DFT results

AuAlS$_2$ [I4/mcm]; PBEsol; density of states within about 0.2 eV of the Fermi level 0.184 states/eV per atom
Ir4In4AlB [C2/m]; r2SCAN; density of states within about 0.2 eV of the Fermi level 0.314 states/eV per atom
WP$_2$ (tungsten diphosphide) [Immm], lattice fixed to that of TaP$_2$; r²SCAN+rVV10; density of states within about 0.2 eV of the Fermi level 0.525 states/eV per atom
chalcopyrite CuTlTe$_2$; HSE06; density of states within about 0.2 eV of the Fermi level 0.015 states/eV per atom
MgPtPd$_2$ [P4/mmm]; PBEsol; density of states within about 0.2 eV of the Fermi level 0.998 states/eV per atom; mean Fermi velocity 3.729 10⁵ m/s
TaPt$_2$ [Immm]; WC; density of states within about 0.2 eV of the Fermi level 0.522 states/eV per atom; mean Fermi velocity 6.058 10⁵ m/s
MgRhSi [P$\bar{6}$2m]; PBEsol; density of states within about 0.2 eV of the Fermi level 0.346 states/eV per atom
MnCuAl$_2$ [P4/mmm]; LDA; density of states within about 0.2 eV of the Fermi level 0.448 states/eV per atom; mean Fermi velocity 4.825 10⁵ m/s; spin polarisation near the Fermi level -3.55 %; largest spin moment on one atom 2.371 μB
LiPtIn$_2$ [Fm$\bar{3}$m]; r2SCAN; density of states within about 0.2 eV of the Fermi level 0.228 states/eV per atom; mean Fermi velocity 11.97 10⁵ m/s; Drude plasma energy (mean over directions) 7.182 eV; resistivity times mean free path, ρλ (mean over directions) 12.05 10⁻¹⁶ Ω m²
Mg$_4$PdGa [I422]; LDA; density of states within about 0.2 eV of the Fermi level 0.333 states/eV per atom
Sr$_2$FeO$_2$F$_2$ [I4/mmm], -3.6% uniaxial strain parallel to [110]; PBEsol; density of states within about 0.2 eV of the Fermi level 0.329 states/eV per atom; spin polarisation near the Fermi level -60.32 %; largest spin moment on one atom 2.378 μB
CrRh [Pmma], at 2 GPa; HSE06; density of states within about 0.2 eV of the Fermi level 0.821 states/eV per atom; mean Fermi velocity 4.399 10⁵ m/s
CuNbAl$_2$ [P4/mmm], lattice fixed to that of TiNbAl$_2$; LDA; density of states within about 0.2 eV of the Fermi level 0.309 states/eV per atom; mean Fermi velocity 5.359 10⁵ m/s
ZnCo$_2$Ga [Fm$\bar{3}$m]; PBEsol; density of states within about 0.2 eV of the Fermi level 0.590 states/eV per atom; mean Fermi velocity 3.602 10⁵ m/s
YRh$_2$PtB [P4/mmm]; PBEsol; density of states within about 0.2 eV of the Fermi level 0.055 states/eV per atom; shear modulus (Hill average) 84.99 GPa; Young's modulus (Hill average) 223.8 GPa; elastic constant C11 345.0 GPa; elastic constant C12 137.3 GPa; elastic constant C13 118.9 GPa
ZrTa$_2$C [Cmmm], under biaxial strain of +2% in the (001) plane; LDA; density of states within about 0.2 eV of the Fermi level 0.535 states/eV per atom; mean Fermi velocity 3.379 10⁵ m/s; energy relative to the unstrained cell 17.05 meV/atom; mean in-plane stress, positive in tension 8.447 GPa
NbW$_3$ [P4/mmm]; AM05+SOC; density of states within about 0.2 eV of the Fermi level 0.395 states/eV per atom; mean Fermi velocity 7.507 10⁵ m/s
HfMo$_2$N$_2$ [Immm], lattice fixed to that of HfTi$_2$N$_2$; WC; density of states within about 0.2 eV of the Fermi level 0.468 states/eV per atom
Cu$_5$SbTe$_2$ [I4/mmm], lattice fixed to that of Ni$_5$SbTe$_2$; LDA; density of states within about 0.2 eV of the Fermi level 0.336 states/eV per atom
ordered YTe$_{0.5}$Se$_{0.5}$ [R3m], +1.5% uniaxial strain parallel to [11$\bar{2}$0]; PBEsol; density of states within about 0.2 eV of the Fermi level 0.191 states/eV per atom; energy relative to the unstrained cell 1.429 meV/atom; uniaxial stress, positive in tension 1.220 GPa
MgAuPtAl [F$\bar{4}$3m]; rVV10; density of states within about 0.2 eV of the Fermi level 0.294 states/eV per atom; mean Fermi velocity 11.38 10⁵ m/s
VPdS$_2$ [R$\bar{3}$m]; PBEsol; density of states within about 0.2 eV of the Fermi level 0.332 states/eV per atom; mean Fermi velocity 4.364 10⁵ m/s; shear modulus (Hill average) 62.29 GPa; Young's modulus (Hill average) 161.1 GPa; elastic constant C11 192.9 GPa; elastic constant C12 47.83 GPa
CdZrZn$_2$ [P4/mmm]; sX-LDA; density of states within about 0.2 eV of the Fermi level 0.374 states/eV per atom; mean Fermi velocity 7.784 10⁵ m/s
ordered Si$_{0.5}$Sn$_{0.5}$ [Cm], P = 3 GPa; TM; density of states within about 0.2 eV of the Fermi level 0.066 states/eV per atom
AuZn$_5$ [P$\bar{6}$2m], P = 10 GPa; HSE06; density of states within about 0.2 eV of the Fermi level 0.130 states/eV per atom
LuNi$_2$B$_2$C (lutetium nickel borocarbide) [I4/mmm], +0.5% uniaxial strain parallel to [001]; r2SCAN; density of states within about 0.2 eV of the Fermi level 0.498 states/eV per atom; Drude plasma energy (mean over directions) 4.808 eV; Drude plasma energy (in the basal plane) 4.837 eV; Drude plasma energy (along c) 4.747 eV; resistivity times mean free path, ρλ (mean over directions) 9.521 10⁻¹⁶ Ω m²; resistivity times mean free path, ρλ (in the basal plane) 9.600 10⁻¹⁶ Ω m²; vs lab value: unstrained LuNi2B2C (I4/mmm): plasma energy = 4 eV (single crystal), plasma energy = 3.3 eV (in the basal plane, infrared reflectance)
TaNbCN [P-6m2]; HSE06; density of states within about 0.2 eV of the Fermi level 0.399 states/eV per atom
WIrTiAl [F$\bar{4}$3m], lattice fixed to that of NbIrTiAl; vdW-DF-C09; density of states within about 0.2 eV of the Fermi level 1.306 states/eV per atom; mean Fermi velocity 2.979 10⁵ m/s; largest spin moment on one atom 0.000 μB
MoPt$_4$ [I4/m], under biaxial strain of -0.5% in the (001) plane; WC; density of states within about 0.2 eV of the Fermi level 0.924 states/eV per atom
CaLaAuGa [F$\bar{4}$3m]; WC; density of states within about 0.2 eV of the Fermi level 0.673 states/eV per atom; mean Fermi velocity 4.537 10⁵ m/s
Nb4ZnGeC2 [P-6m2], on the lattice of Nb4AlGeC2; LDA; density of states within about 0.2 eV of the Fermi level 0.430 states/eV per atom
ZrTa$_2$Nb$_2$ [C2/m]; HSE06; density of states within about 0.2 eV of the Fermi level 1.089 states/eV per atom